Formula & Symmetry & Case & experimental value & Functional & Result \\
\hline
rock-salt ScP & Fm-3m & at 8 GPa & ScP (Fm-3m) at ambient pressure: a = 5.312 Å (X-ray diffraction), density = 3.28 g/cm³ (X-ray) & DFT (PBEsol) & lattice constant a 5.135 Å; density 3.726 g/cm³; mean distance to the nearest neighbour 2.567 Å; shortest distance from P to its first shell of neighbours 2.567 Å; longest distance from P to its first shell of neighbours 2.567 Å; change in volume -6.505 % \\
wurtzite CdSe & - & +1% axial strain in the [0001] direction & unstrained CdSe (P63mc): a = 6.05 Å; unstrained CdSe (cadmoselite, wurtzite type, P63mc): density = 5.66 g/cm³ (X-ray density) & DFT (PBE) & lattice constant a 4.375 Å; lattice constant c 7.232 Å; density 5.303 g/cm³; mean distance to the nearest neighbour 2.687 Å; shortest distance from Se to its first shell of neighbours 2.687 Å; longest distance from Se to its first shell of neighbours 2.699 Å \\
ScAu$_{2}$FeO$_{4}$ & C2/m, #12 & - & - & DFT (r2SCAN) & lattice constant a 5.482 Å; lattice constant b 3.143 Å; lattice constant c 12.21 Å; density 8.815 g/cm³; mean distance to the nearest neighbour 2.055 Å; β of the conventional cell 90.02 ° \\
filled skutterudite LaCo$_{4}$P$_{12}$ & - & - & - & DFT (PBE) & lattice constant a 7.823 Å \\
PtAuNi2Si2 & P3m1 & - & - & DFT-LDA & lattice constant a 3.835 Å; lattice constant c 6.340 Å; density 11.63 g/cm³; mean distance to the nearest neighbour 2.305 Å; shortest distance from Ni to its first shell of neighbours 2.170 Å; longest distance from Ni to its first shell of neighbours 2.881 Å \\
MgCd$_{2}$Zn$_{2}$HgO$_{6}$ & Cm, #8 & - & - & DFT (PBEsol) & lattice constant a 12.38 Å; lattice constant b 3.383 Å; lattice constant c 8.266 Å; density 6.661 g/cm³; mean distance to the nearest neighbour 2.045 Å; β of the conventional cell 103.1 ° \\
Zr$_{4}$Co$_{2}$In$_{5}$ & P2/m, #10 & (001)-plane biaxial strain: +1.5% & - & DFT (PBEsol) & lattice constant a 7.545 Å; lattice constant b 3.303 Å; lattice constant c 8.856 Å; density 7.978 g/cm³; mean distance to the nearest neighbour 2.688 Å; shortest distance from In to its first shell of neighbours 2.769 Å \\
SnGeSi$_{2}$O$_{8}$ & C2/m, #12 & - & - & DFT (PBEsol) & lattice constant a 8.758 Å; lattice constant b 5.760 Å; lattice constant c 4.409 Å; density 5.609 g/cm³; mean distance to the nearest neighbour 1.825 Å; β of the conventional cell 91.37 ° \\
Ni$_{2}$In$_{2}$O$_{5}$ & Cmc2$_{1}$, #36 & - & - & PBE+U & lattice constant a 3.616 Å; lattice constant b 5.910 Å; lattice constant c 22.28 Å \\
VSnSe4 & - & sheet & - & DFT (PBE) & lattice constant a 3.556 Å; lattice constant b 6.662 Å; mean distance to the nearest neighbour 2.561 Å; height between the outermost atoms 3.142 Å \\
Sn4S5Se3 & P3m1 & - & - & PBE+D3(BJ) & lattice constant a 3.728 Å; lattice constant c 23.46 Å; density 5.127 g/cm³; mean distance to the nearest neighbour 2.631 Å \\
SnCuO$_{2}$ & P4mm, #99 & - & - & rVV10 & lattice constant a 3.896 Å; density 5.636 g/cm³; mean distance to the nearest neighbour 2.056 Å \\
Ru$_{3}$WO$_{8}$ & R$\bar{3}$, #148 & (0001)-plane biaxial strain: +0.8% & - & DFT (PBEsol) & lattice constant a 6.888 Å; lattice constant c 8.461 Å; density 8.813 g/cm³; mean distance to the nearest neighbour 1.979 Å; shortest distance from W to its first shell of neighbours 1.970 Å; longest distance from W to its first shell of neighbours 1.970 Å \\
SnCdSe$_{2}$ & P4/mmm, #123 & -2.4% axial strain in the [001] direction & - & DFT (r2SCAN) & lattice constant a 4.155 Å; lattice constant c 5.699 Å; density 6.566 g/cm³; mean distance to the nearest neighbour 2.850 Å; shortest distance from Se to its first shell of neighbours 2.850 Å; longest distance from Se to its first shell of neighbours 2.938 Å \\
Ta$_{3}$Nb$_{3}$As$_{2}$P$_{4}$ & Cm, #8 & - & - & DFT (PBE) & lattice constant a 12.02 Å; lattice constant b 3.363 Å; lattice constant c 10.21 Å; density 9.190 g/cm³; mean distance to the nearest neighbour 2.552 Å; β of the conventional cell 106.5 ° \\
InVSe$_{4}$ & P2$_{1}$/c, #14 & -1% axial strain in the [010] direction & - & DFT (PBEsol) & lattice constant a 6.282 Å; lattice constant b 6.282 Å; lattice constant c 6.377 Å; density 6.360 g/cm³; mean distance to the nearest neighbour 2.505 Å; shortest distance from Se to its first shell of neighbours 2.441 Å \\